Calculated properties

CsBaIrH6 in F-43m, no. 216, Sn_Ir center, on 1 of 8 sublattice sites by PBEsol => computed width of the largest electronic gap close to EF 2.409 eV, computed energy of the lowest unoccupied state relative to the highest occupied state 0.063 eV
wurtzite cadmium telluride in P63mc, no. 186, S_Te center, on 1 of 18 sublattice sites by r²SCAN => computed width of the largest electronic gap close to EF 1.149 eV, computed energy of the lowest unoccupied state relative to the highest occupied state 1.149 eV [measured: CdTe (P63mc): band gap = 1.47 eV (film, UV-Vis absorption)]
KPO2H2 in C2/c, no. 15, Si_P center, on 1 of 4 sublattice sites by HSE06 => computed width of the largest electronic gap close to EF 5.205 eV, computed energy of the lowest unoccupied state relative to the highest occupied state 1.475 eV, net magnetic moment of the simulation cell (spin only) 1 μ_B, maximum site-projected spin moment 0.232 μ_B
CsC in P31m, no. 157, v_Cs[0] center (site 2 of 2), 36-atom supercell by r2SCANh => computed width of the largest electronic gap close to EF 3.529 eV, net magnetic moment of the simulation cell (spin only) 1 μ_B, maximum site-projected spin moment 0.043 μ_B
ε-VPO5 in Cc, Ge substituting for P, 1 in 4 by HSE06 => computed width of the largest electronic gap close to EF 2.367 eV, computed energy of the lowest unoccupied state relative to the highest occupied state 0.938 eV, net magnetic moment of the simulation cell (spin only) 1 μ_B, maximum site-projected spin moment 0.386 μ_B
vacancy-ordered double perovskite rubidium hexabromotitanate(IV), Sb_Ti center, on 1 of 4 sublattice sites by DD-RSH-CAM (remark: doubtful) => computed width of the largest electronic gap close to EF 1.766 eV
BeZnTe2 in P3m1 by HSE06 => computed width of the largest electronic gap close to EF 2.561 eV, computed energy of the lowest unoccupied state relative to the highest occupied state 2.561 eV
orthorhombic perovskite YGaO3, Cd_Y center, on 1 of 8 sublattice sites by DD-RSH-CAM => computed width of the largest electronic gap close to EF 3.944 eV, computed energy of the lowest unoccupied state relative to the highest occupied state 2.026 eV, net magnetic moment of the simulation cell (spin only) 1 μ_B, maximum site-projected spin moment 0.450 μ_B